Simulation summary

According to BEEF-vdW, MoTi3C3 (Cmcm) (remark: doubtful: it includes the strain energy of another functional's geometry) has a formation enthalpy of -0.69 eV/atom. At the MS-B86bl level, CoZr2Ge (Pmc21) (remark: doubtful: it includes the strain energy of another functional's geometry) shows a formation enthalpy of -0.64 eV/atom. According to r2SCAN+rVV10, the (110) surface of PtRhRu2 (P4mm) (7.6 Å slab) has a work function φ of 5.21 eV. According to PBEsol+DMFT, Vac_Ti× in RuTiK2O6 (Fm-3m) (40-atom supercell) has a max. long-lived d moment (PM state) of 0.442 μB and a highest instantaneous on-site magnetic moment of the d electrons of 1.742 μB. At the DFT-PBEsol level, the (010) surface of double perovskite NiMnLa2O6 (P21/c) (8.1 Å slab) shows a total magnetic moment per atom of 0.50 μ_B/atom. According to DFT-PBEsol, Ti_Al× in Al2Nb5TiC4 (P-3m1) (48-atom supercell) has a D(E) averaged from about 0.4 eV below to about 0.4 eV above EF of 0.351 states/eV per atom. At the vdW-DF2 level, a neutral In vacancy in Ca5Cu2In (Fmmm) (32-atom cell, from the pure elements) (remark: doubtful: it includes the strain energy of another functional's geometry) shows a defect formation enthalpy ΔHf of 1.74 eV. According to DFT (r2SCAN), L21 AlCo2Nb has a D(E) averaged from about 0.4 eV below to about 0.4 eV above EF of 0.250 states/eV per atom, a spin polarization near EF of 89.24 % and a maximum atom-resolved spin moment of 1.187 μB. In experiments on AlCo2Nb (Fm-3m), the ordered moment is 0.67 μB (for Co). According to BEEF-vdW, the (110) surface of CdMgRb2F6 (Fm-3m) (11.9 Å slab) (remark: doubtful: it includes the strain energy of another functional's geometry) has a specific surface energy of 0.84 J/m^2. At the DFT (r2SCAN) level, a (10-10) slab of Sn2Al3RhSc3 (thickness: approx. 12 Å, indexing: ordered cell) shows a calculated band-gap energy of 0.00 eV. According to DFT (r2SCAN), the (0001) surface of Bi3Au2 (P63/mmc) (13.3 Å slab) has a ⟨dNN⟩ of 2.943 Å, a slab thickness between the outermost nuclei of 11.56 Å and a closest atom–atom distance of 2.880 Å. At the DFT (r2SCAN) level, Vac_Ti× in G-phase Al16Ni7Ti6 (29-atom supercell) shows a D(E) averaged from about 0.4 eV below to about 0.4 eV above EF of 0.458 states/eV per atom.